Computed values

CeLaCo2Si2 [P4mm], +1% biaxial strain in the (001) plane / DFT (r2SCAN) (remark: doubtful) / magnetic moment: 0.02 Bohr magnetons per atom
FeMnSSe [R3m], on the lattice of MgMnSSe / DFT-PBEsol / magnetic moment: 2.01 Bohr magnetons per atom
Li3Co2NiO6 [C2/m], +1.6% biaxial strain in the (001) plane / DFT (r2SCAN) (remark: doubtful: the run may have ended in a false, metastable or unconverged electronic or spin state) / magnetic moment: 0.66 Bohr magnetons per atom
CoPtPd [P3m1] / DFT-PBE / magnetic moment: 0.85 Bohr magnetons per atom
PdFe₂ [Immm] / vdW-DF2 (remark: doubtful: it relaxed to a cell whose proportions differ from the given one's by over 8%) / magnetic moment: 2.03 Bohr magnetons per atom
YBaCuFeO₅ [P4mm] / DFT-PBEsol / magnetic moment: 0.49 Bohr magnetons per atom
KAgVF₆ [F4̄3m], keeping the KNaVF₆ lattice / DFT-PBE / magnetic moment: 0.11 Bohr magnetons per atom
Fe₂CoCu [P2/m] / DFT-PBEsol / magnetic moment: 1.67 Bohr magnetons per atom
Rb3CuMnO4 [Cmcm] / PBE+U / magnetic moment: 0.56 Bohr magnetons per atom
PdNi₇ [P2/m], +1.5% equibiaxial strain in (001) / DFT (LDA) / magnetic moment: 0.59 Bohr magnetons per atom
Fe₄Co₃Pt [Cmmm], uniaxial ε_[010] = +2%, ε⊥ = 0 / DFT-PBEsol / magnetic moment: 2.04 Bohr magnetons per atom
RuH3 [R-3c] / DFT (r2SCAN) / magnetic moment: 0.22 Bohr magnetons per atom
Cr₃NiPb₄ [P3̄m1] / DFT-PBEsol / magnetic moment: 1.16 Bohr magnetons per atom
CoFe [Cmmm] / LAK / magnetic moment: 2.34 Bohr magnetons per atom; vs expt.: CoFe (Pm-3m): net moment 2.42 μB/atom (at room temperature, by vibrating sample magnetometry, on an annealed powder)
chromium monocarbide (CrC) [P6̄m2], keeping the MoC lattice / DFT-PBEsol / magnetic moment: 0.00 Bohr magnetons per atom
Fe₄PtNi₂ [R3̄m], keeping the Fe₄CoNi₂ lattice / DFT-PBE / magnetic moment: 1.80 Bohr magnetons per atom
Co₂SSe [P4mm] / DFT (r2SCAN) (remark: doubtful) / magnetic moment: 0.23 Bohr magnetons per atom
FeTaO₂Se₂ [P2/m] / AM05 / magnetic moment: 0.00 Bohr magnetons per atom
cubic perovskite strontium cobaltite [Pm3̄m] / DFT-PBE / magnetic moment: 0.52 Bohr magnetons per atom; vs expt.: net moment 0.5 μB/atom (on a bulk sample)
NiPd₃ [Pm3̄m], keeping the Al₃Ni lattice / DFT-PBEsol (remark: doubtful) / magnetic moment: 0.36 Bohr magnetons per atom
Fe3Au3O8 [R32], -1% biaxial strain in the (0001) plane / DFT-PBEsol / magnetic moment: 0.59 Bohr magnetons per atom
Ti₃Ru₅ [Im3̄m] / DFT-PBEsol / magnetic moment: 0.18 Bohr magnetons per atom
CuFeSeTe [Pmm2] / DFT (LDA) / magnetic moment: 0.00 Bohr magnetons per atom
KNi₂F₆ [C2/c] / DFT (r2SCAN) / magnetic moment: 0.00 Bohr magnetons per atom